Sn₂GeSiO₈ (space group C2, #5)
functional: DFT-PBEsol
remark: doubtful
hole mass (harmonic mean over directions): 4.375 m_e

PtIr (space group R-3m, #166), (10-10) in-plane biaxial strain of +3%, no out-of-plane cell relaxation
functional: DFT (LDA)
density of states within about 0.2 eV of the Fermi level: 1.439 states/eV per atom
mean Fermi velocity: 4.498 10⁵ m/s
energy relative to the unstrained cell: 58.34 meV/atom
mean in-plane stress, positive in tension: 19.91 GPa

ZrAl₂SrO₆ (space group Imm2, #44)
functional: RPBE
remark: doubtful
hole mass (harmonic mean over directions): 1.311 m_e

MgHf (space group P-6m2, #187)
functional: DFT-PBE
density of states within about 0.2 eV of the Fermi level: 0.754 states/eV per atom
mean Fermi velocity: 3.620 10⁵ m/s

Ga₃Sc₂YN₆ (space group P3m1, #156), under 6 GPa pressure
functional: DFT-PBEsol
mean electron mass: 0.39 electron masses

CdMgSSe (space group R3m, #160), [0001] axis strained by +2.4%, remaining dimensions unchanged
functional: HSE06@PBE
calculated band gap: 2.50 eV

YInN2 (space group R-3m)
functional: revTPSS
volume: 13.6 Å³ per atom

BaSi6N8 (space group Imm2)
functional: GLLB-SC
mean electron mass: 1.21 electron masses

indium monosulfide (InS) (space group Fm-3m, #225)
functional: PBE+D3(BJ)
volume: 22.0 Å³ per atom
observed: InS (Pnnm): volume = 23.29 Å³/atom (diffraction)

wurtzite indium phosphide (space group P6₃mc, #186), uniaxial strain ε = +1% along [0001]
functional: HSE06@PBE
calculated band gap: 1.22 eV
observed: InP (P63mc): band gap = 1.42 eV (nanostructure, 300 K, photoluminescence)

rock-salt lithium iodide, under 2 GPa pressure
functional: DFT-PBEsol
static permittivity: 10.8
observed: LiI (Fm-3m) at ambient pressure: static permittivity = 16.85

aluminum thiophosphate (AlPS₄) (space group P-42c, #112), biaxial ε∥ = +2.4%, (001) plane
functional: GW (G0W0 from PBE)
calculated smallest direct gap: 4.351 eV

H₂Sb₂TiO₆ (space group P-3m1, #164)
functional: MACE-MPA-0+D3(BJ) (machine-learned potential)
remark: without LO-TO splitting
top optical phonon: 1837 cm⁻¹

LiNaAsPN₄ (space group I-4, #82)
functional: GW (G0W0 from PBE)
calculated band gap: 5.64 eV

rutile titanium dioxide (space group P4₂/mnm, #136), uniaxial strain ε = +0.75% along [001]
functional: revPBE
remark: doubtful: it includes the strain energy of another functional's geometry
energy relative to the unstrained cell: -1.761 meV/atom

In3AlO6 (space group R3)
functional: DFT-PBEsol
hole mass (harmonic mean over directions): 3.032 m_e
shear modulus (Hill average): 75.65 GPa
Young's modulus (Hill average): 198.1 GPa
elastic constant C11: 313.0 GPa
elastic constant C12: 151.5 GPa

CoTe2 (space group P-3m1)
functional: rev-vdW-DF2
calculated band gap: 0.00 eV
observed: CoTe2 (Pnnm): band gap = 0 eV (a metal, no gap)

SnSiO₄ (space group P2, #3), uniaxial strain ε = +1.5% along [010]
functional: DFT-PBEsol
energy relative to the unstrained cell: 0.102 meV/atom
uniaxial stress, positive in tension: 0.456 GPa

MoW₃O₁₂ (space group P4, #75)
functional: DFT-PBEsol
calculated band gap: 0.73 eV

Sn₃Ge₃Si₂ (space group Pmm2, #25), [010] axis strained by +2%, remaining dimensions unchanged
functional: PBE+D3(BJ)
calculated band gap: 0.00 eV

Ge₄SSe₂Te (space group Pm, #6)
functional: DFT (LDA)
calculated band gap: 0.69 eV

CuAgBr₂ (space group R3m, #160), uniaxial strain ε = +2.25% along [0001]
functional: revPBE
calculated smallest direct gap: 0.686 eV

Ge4SSe3 (space group Pm), -1% biaxial strain in the (001) plane
functional: rev-vdW-DF2
volume: 22.6 Å³ per atom

Fe6PtNi (space group P4/mmm), -1% uniaxial strain along [100]
functional: DFT-PBEsol
net moment: 2.11 μB per atom

Cs2VPbBr6 (space group Fm-3m)
functional: PET-OMat-S (machine-learned potential)
energy of formation: -1.39 eV per atom

C1b MnNiSb
functional: PW91
net moment: 1.34 μB per atom
observed: saturation moment per atom = 1.33 μB (C1_b half-Heusler)

Al₂Cu₂SSe₃ (space group C2, #5)
functional: DFT-PBE
hole mass (harmonic mean over directions): 0.431 m_e

Mo₃ZrN₄ (space group P-3m1, #164), under 9 GPa pressure
functional: DFT-r2SCAN
lattice constant a: 2.872 Å
lattice constant c: 11.44 Å
density: 8.841 g/cm³
mean distance to the nearest neighbour: 2.166 Å
shortest distance from Mo to its first shell of neighbours: 2.144 Å
longest distance from Mo to its first shell of neighbours: 2.180 Å

CsCl-type PdLi (space group Pm-3m, #221)
functional: DFT-PBEsol
longitudinal speed of sound in a polycrystal: 4.222 km/s
transverse speed of sound in a polycrystal: 2.145 km/s
elastic Debye temperature: 306.8 K

Ge2HfSnO6 (space group P4/mmm)
functional: DFT-PBEsol
volume: 13.1 Å³ per atom

ScCu2InO4 (space group C2/m)
functional: DFT-PBEsol
volume: 13.2 Å³ per atom

La₂Mg₁₇ (space group P6₃/mmc, #194)
functional: PET-MAD-S 1.6 (machine-learned potential)
volume: 24.4 Å³ per atom
observed: volume = 25.05 Å³/atom (diffraction)